Computed values

Task: estimate the PET-OMat-S+D3(BJ) (machine-learned potential) result for Ba3Ti2ZrO9 (Cmmm) (-2.4% biaxial strain in the (001) plane, other dimensions held).
Answer: E_strained − E_unstrained 20.73 meV per atom and average of the two in-plane principal stresses (tension taken as positive) -10.96 GPa

Q: What does PBE0@PBE give for an isolated sheet of Bi4OSe5 (remark: doubtful)?
A: The IP is 6.4 eV.

Q: What does PBEsol give for ordered W0.75Mo0.25O3 (Pmm2) (-2.4% uniaxial strain along [010])?
A: The theoretical E_g is 0.2 eV.

Task: estimate the r²SCAN result for CrSbO4 (Cmcm) (remark: not the ground state).
Answer: net magnetic moment μ 0.5 μB per atom

Task: estimate the PBEsol result for HgCl2 (Pnma) (on the lattice of PbCl2).
Answer: average nearest-neighbor distance ⟨d_NN⟩ 2.563 Å and ⟨d_NN⟩ (Hg site, 7-fold coordination) 2.868 Å

Q: What does PBEsol give for Cd4S2SeTe (Cm) (-1.5% uniaxial strain along [010])?
A: The unit-cell edge length a is 15.89 Å, the b-axis length is 4.230 Å, the length of lattice vector c is 7.459 Å, the density is 5.397 g/cm3, the average nearest-neighbor distance ⟨d_NN⟩ is 2.580 Å and the shortest Cd nearest-neighbour distance is 2.535 Å.

Task: estimate the RPBE result for ordered CdSn0.5Si0.25Ge0.25O3 (R-3) (remark: doubtful: it includes the strain energy of another functional's geometry).
Answer: formation energy per atom -1.3 eV per atom

In the lab, LuBO3 (R-3c) shows a = 4.915, c = 16.212 Å (diffraction). In the lab, LuBO3 (phase not stated) shows a density of 6.9 g/cm³.
Task: estimate the PBE result for calcite LuBO3.
Answer: density 6.669 g/cm3, average nearest-neighbor distance ⟨d_NN⟩ 1.563 Å, unit-cell edge length a 4.962 Å, length of lattice vector c 16.38 Å and ⟨d_NN⟩ (Lu site, 6-fold coordination) 2.260 Å

Q: What does MACE-MPA-0 (machine-learned potential) give for ordered PbHgSe1.5Te0.5 (Pm)?
A: The formation energy per atom is -0.3 eV per atom.

Q: What does PBE+rVV10L give for an isolated sheet of Au2Te2S?
A: The N(E) within ~0.2 eV of E_F is 0.591 states/eV per atom.

Q: What does PET-OMAD-S (machine-learned potential) give for Sc4In3N7 (R3m)?
A: The arithmetic mean of the Voigt and Reuss shear moduli is 115.3 GPa, the Young's modulus (Voigt–Reuss–Hill average) is 287.3 GPa, the C11 is 370.0 GPa, the C12 is 111.0 GPa, the C13 is 96.11 GPa and the C33 is 350.9 GPa.

Measurements on unstrained SiS2 (bulk chain structure of edge-sharing tetrahedra, Ibam) find a highest zone-centre phonon of 630 cm⁻¹ (Raman).
Task: estimate the PBEsol result for tetragonal SiS2 (I-42d) (+1.5% biaxial strain in the (001) plane) (remark: without LO-TO splitting).
Answer: highest optical phonon frequency at Γ 542 cm^-1